First-principles data

rhombohedral Mn$_{3}$CrHf$_{2}$ [R-3m, no. 166], +0.75% strain applied along the [1-100] axis by MACE-MPA-0 (machine-learned potential) → minimum optical phonon frequency ω$_{min}$ at the Γ point (imaginary modes negative) 128.5 1/cm
rhombohedral YIn$_{2}$ScN$_{4}$ [R3m, no. 160] by MACE-MPA-0 (machine-learned potential) → arithmetic mean of the Voigt and Reuss shear moduli 92.85 GPa, E$_{VRH}$ 233.6 GPa, elastic modulus C$_{11}$ 298.0 GPa, elastic modulus C$_{12}$ 98.29 GPa, elastic modulus C$_{13}$ 82.72 GPa, elastic modulus C$_{33}$ 325.6 GPa
rhombohedral GaHf$_{2}$C [R3m, no. 160] by DFT-PBEsol → Drude plasma energy ħω_p along the c axis 1.722 eV, directionally averaged resistivity–mean free path product 19.81 10⁻¹⁶ Ω m², product of resistivity and electron mean free path in the ab plane 14.20 10⁻¹⁶ Ω m², c-axis resistivity–mean free path product 94.57 10⁻¹⁶ Ω m², E − E(P63/mmc) 31.65 meV atom⁻¹, Poisson's ratio (Voigt–Reuss–Hill average) 0.215
monoclinic TiNi [P2$_{1}$/m, no. 11], uniaxial strain ∥ [100]: +2%, transverse dimensions constant by DFT-r2SCAN → density of states N(E) averaged over approximately E$_{F}$ ± 0.2 eV 0.559 states/eV per atom, average v$_{F}$ 2.652 10⁵ m/s, strain energy 3.789 meV atom⁻¹, uniaxial normal stress (compression negative) 4.126 GPa
trigonal V$_{2}$PbSrO$_{8}$ [P-3, no. 147], in the unit cell of SrGeV$_{2}$O$_{8}$ by CAM-B3LYP+SOC → calculated E$_{g}$ 7.27 eV
orthorhombic lanthanum aluminate [Imma, no. 74] by HISS → calculated lowest direct band-gap energy E$_{dir}$ 6.005 eV [lab value: LaAlO3 (R-3c): band gap = 5.6 eV (single crystal, optical measurement)]
rhombohedral ReRbCl$_{6}$ [R-3, no. 148], (10-10)-plane biaxial strain: +0.5% by DFT-PBEsol → minimum optical phonon frequency ω$_{min}$ at the Γ point (imaginary modes negative) 38.96 1/cm
In2B2As3Sb [Cm] by PET-OMAD-S (machine-learned potential) → atomic volume 21.0 A^3/atom